Calculations on the (001) surface of KFeCl4 (P21/c) (14.6 Å film) with HSEsol (remark: doubtful: the run may have ended in a false, metastable or unconverged electronic or spin state) yield a max. atomic spin moment ms of 4.026 Bohr magnetons.
With PBEsol, we obtain for arsenic on the sulfur site (As_S) (site 2 of 2) in SrCa₅S₆ (#12) (1 in 24) (remark: doubtful: two programs disagree under PBEsol) a max. atomic spin moment ms of 0.473 Bohr magnetons.
Calculations on carbon on the nitrogen site (C_N) (next to 6 Al) in YSc₂Al₃N₆ (#164) (1 in 24) with PBEsol (remark: doubtful) yield a max. atomic spin moment ms of 0.381 Bohr magnetons.
Calculations on the (0001) surface of FePt₃ (#194) (8.9 Å film) with TASK yield a max. atomic spin moment ms of 3.671 Bohr magnetons.
Calculations on H₄MnO₂Cl₂ (#12) with SCAN (remark: not the ground state) yield a max. atomic spin moment ms of 4.545 Bohr magnetons.
With r2SCAN, we obtain for neutral nitrogen at an interstitial site (Nᵢ) in Ca₆Ge₂O (#14) (36-atom cell) a max. atomic spin moment ms of 0.022 Bohr magnetons.
Calculations on NaFeGe₂O₆ pyroxene with LDA (remark: not the ground state) yield a max. atomic spin moment ms of 4.143 Bohr magnetons. In experiments on it, the ordered moment is 3.857 μB (for Fe, 1.5 K, neutron powder diffraction).
With LDA, we obtain for cubic perovskite RbUO₃ a max. atomic spin moment ms of 0.950 Bohr magnetons. Experimentally, it has an ordered moment of 0.2 μB (for U, roughly, at a low temperature, by neutron diffraction, on a powder).
Calculations on PtNiC₆N₆ (#225) with PBEsol+SOC yield a max. atomic spin moment ms of 1.573 Bohr magnetons and a largest magnitude of the atomic orbital moment μL of 0.113 Bohr magnetons.
Calculations on neutral hydrogen at an interstitial site (Hᵢ) in KInW₂O₈ (#164) (36-atom cell) with DD-r²SCANH (remark: doubtful: the result may have an error that comes from the set-up or the analysis) yield a max. atomic spin moment ms of 0.403 Bohr magnetons.
With r2SCAN, we obtain for the (001) surface of Gd2ZrO5 (Cmcm) (5.4 Å film) a max. atomic spin moment ms of 6.749 Bohr magnetons.
Calculations on MgFeF4 (C2/c) with AM05 yield a max. atomic spin moment ms of 3.374 Bohr magnetons.
Calculations on the (11-20) surface of FrOsF₆ (#148) (12.1 Å film) with PBEsol yield a max. atomic spin moment ms of 1.586 Bohr magnetons.
With EV93, we obtain for Ba4IrO6 (R-3c) a max. atomic spin moment ms of 0.598 Bohr magnetons.
With LDA, we obtain for a neutral aluminum vacancy defect (Vac_Al) (site 3 of 3) in Ga₂Al₅P₇ (#44) (28-atom cell) a max. atomic spin moment ms of 0.323 Bohr magnetons.
With HSE06, we obtain for the (100) surface of stannite Cu₂FeSnS₄ (8.1 Å film) (remark: not the ground state) a max. atomic spin moment ms of 3.608 Bohr magnetons.
Calculations on the (100) surface of VMoTaO6 (P-421m) (7.1 Å film) with r2SCAN (remark: doubtful: differences from other cells or methods may come from unequal k-meshes, smearings or other settings) yield a max. atomic spin moment ms of 1.305 Bohr magnetons.
Calculations on a neutral fluorine vacancy defect (Vac_F) (site 3 of 3) in Cs₃YF₆ (#2) (30-atom cell) with HSE06 (remark: doubtful: the result may have an error that comes from the set-up or the analysis) yield a max. atomic spin moment ms of 0.042 Bohr magnetons.
Calculations on Ni₂ZrSnO₆ (#146) with PBEsol (remark: not the ground state) yield a max. atomic spin moment ms of 1.560 Bohr magnetons.
Calculations on a neutral rhodium vacancy defect (Vac_Rh) (next to 2 Co and 10 Rh) in Rh₇Co₂ (#162) (27-atom cell) with HSEsol (remark: not the ground state) yield a max. atomic spin moment ms of 2.451 Bohr magnetons.
Calculations on Cs2RbCr3Se6 (Cm) with r²SCAN+rVV10 yield a max. atomic spin moment ms of 3.126 Bohr magnetons and a mixing enthalpy with respect to R3m RbCrSe₂ and R3m CsCrSe₂ of 4.206 meV atom⁻¹.
With r²SCAN+SOC, we obtain for zircon GdVO₄ a max. atomic spin moment ms of 6.699 Bohr magnetons and a largest magnitude of the atomic orbital moment μL of 0.008 Bohr magnetons.
Calculations on elpasolite Cs₂NaUCl₆ with OFR2 yield a max. atomic spin moment ms of 2.856 Bohr magnetons.
Calculations on Rb₂MgMnF₆ (#123) with PBEsol+U (remark: not the ground state) yield a max. atomic spin moment ms of 4.201 Bohr magnetons.